Simulation summary

WMoS3Se (P3m1) (+1.2% uniaxial strain along [0001]) was studied in rev-vdW-DF2, where its calculated smallest direct gap equals 1.085 eV.

SnHgS2 (C2) was studied in PBEsol, where its bulk modulus equals 37 GPa.

Al2AsSb (P3m1) was studied in MACE-MPA-0 (machine-learned potential), where its formation energy equals -0.29 eV per atom.

Sr2SiO4 (P2_1/m) (at 4 gigapascals) was studied in r2SCAN, where its static dielectric constant equals 12.8.

Within rVV10, ordered GeS0.5Te0.5 (Pmn2_1) is found to have a calculated band gap of 0.60 eV.

ZrSi2 (P2_1/m) was studied in r2SCAN, where its density of states within about 0.4 eV of the Fermi level equals 0.268 states/eV per atom.

MoTi3Si4 (Pmm2) was studied in PET-OMat-S (machine-learned potential), where its lowest optical phonon at the zone centre (negative if imaginary) equals 119.4 cm⁻¹.

Within HSE06, Ga2SbSe4 (I4/m) (lattice fixed to that of Ga2SbS4) (remark: without LO-TO splitting) is found to have a highest zone-center phonon of 297 cm⁻¹.

Within rVV10, Ag2WS4 (I-42m) is found to have a formation energy of -0.38 eV per atom.

HfCuSn (P6_3mc) (uniaxially strained by +2% along [1-100], zero transverse strain) was studied in r2SCAN, where its density of states within about 0.2 eV of the Fermi level equals 0.352 states/eV per atom, its energy relative to the unstrained cell equals 4.657 meV/atom and its uniaxial stress, positive in tension equals 3.935 GPa.

Within LDA, ordered Sn0.125Si0.875 (Amm2) (lattice fixed to that of GeSi7) is found to have a density of states within about 0.2 eV of the Fermi level of 0.040 states/eV per atom.

Within LDA, Au4MnCu (P2/m) is found to have a magnetic moment of 0.69 μB per atom.

SiGe (Imm2) (-1.6% biaxial strain in the (001) plane) was studied in PET-OMat-S (machine-learned potential), where its volume equals 22.7 Å³ per atom.

YCuSi (P-6m2) was studied in AM05, where its volume equals 17.9 Å³ per atom. In the lab, YCuSi (P63/mmc) shows a volume of 18.49 Å³/atom (diffraction).

BaZrN2 (P4/nmm) (at 8 GPa) was studied in BLYP, where its volume equals 17.8 Å³ per atom.

Within r2SCAN, W2Co6AlCu3 (I4mm) (remark: doubtful) is found to have a magnetic moment of 0.45 μB per atom.

Within PET-OMAD-S (machine-learned potential), Sc2S2Se (Immm) is found to have a volume of 21.9 Å³ per atom.

CsRb2P (Fm-3m) was studied in SG4, where its elastic constant C44 equals 10.44 GPa, its Poisson's ratio (Hill average) equals 0.299, its longitudinal speed of sound in a polycrystal equals 2.488 km/s, its transverse speed of sound in a polycrystal equals 1.331 km/s and its elastic Debye temperature equals 133.9 K.

Within LDA, HfW (Fd-3m) is found to have a density of states within about 0.2 eV of the Fermi level of 1.110 states/eV per atom and a mean Fermi velocity of 5.591 10⁵ m/s.

LiSr2AgO4 (P4/mmm) was studied in PBEsol, where its volume equals 13.6 Å³ per atom.

TaAu4 (C2/m) (lattice fixed to that of VAu4) was studied in BEEF-vdW, where its density of states within about 0.4 eV of the Fermi level equals 0.755 states/eV per atom.

MgHgSe2 (I-42d) (+1% uniaxial strain along [001]) was studied in HSE06 (remark: without LO-TO splitting), where its highest zone-center phonon equals 286 cm⁻¹.

Within PBEsol, RbLiO (F-43m) is found to have a static dielectric constant of 39.1.

Within PBEsol, ZrTi2Ag (P4/mmm) is found to have a phonon-limited resistivity at 300 K of 39.2 μΩ cm.